Calculated properties

formula	space group	system	functional	remark	result	lab value
tetragonal Cu$_{2}$S	-	-	PET-OMat-S (machine-learned potential)	without LO-TO splitting	top zone-centre optical mode 311 cm⁻¹	-
Sc$_{2}$Al$_{3}$BN$_{6}$	Cm, no. 8	-	DFT (r2SCAN)	doubtful	directionally averaged hole effective mass (harmonic mean) 3.947 m0	-
WMoSe$_{2}$Te$_{2}$	-	two-dimensional crystal	HSE03	-	calculated minimum direct band gap 0.616 eV	-
Hg4SSe3	P3m1	-	DFT (PBEsol)	without LO-TO splitting	top zone-centre optical mode 247 cm⁻¹	-
GeSi$_{2}$O$_{6}$	C222, no. 21	+0.5% equibiaxial strain in (001)	DFT (PBE)	-	V/N 14.9 Å3/atom	-
orthorhombic TbCo₆Al₆	Immm	-	DFT (PBE)	-	a 4.976 Å; lattice parameter b 8.317 Å; c-axis length 8.551 Å	-
In2ScAlN4	I-42m	-	PET-MAD-S 1.6 (machine-learned potential)	-	ΔE$_{f}$ -0.89 eV per atom	-
ZnSCl	P2$_{1}$/m, no. 11	-	PBE+D3(BJ)	-	mass per unit volume 3.909 g cm⁻³; average distance from each atom to its closest neighbor 2.389 Å; a 3.771 Å; lattice parameter b 4.621 Å; c-axis length 6.559 Å; ∠(a, c) of the conventional cell 98.94 degrees	-
NaTl3Li4S4	P-43m	-	DFT (LDA)	-	V/N 23.5 Å3/atom	-
Ba$_{2}$SrWO$_{6}$ (barium strontium tungsten oxide)	R-3, no. 148	-	DFT (r2SCAN)	-	calculated energy gap 3.43 eV	-
VMn$_{4}$Si$_{2}$ (vanadium manganese silicide)	P4$_{2}$nm, no. 102	-	DFT (PBE)	-	maximum spin magnetic moment on a single atom 1.300 Bohr magnetons	-
hexagonal La2O3	P-3m1	-	DFT (PBEsol)	-	V/N 15.9 Å3/atom	La2O3 (Ia-3): volume = 18.62 Å³/atom (diffraction)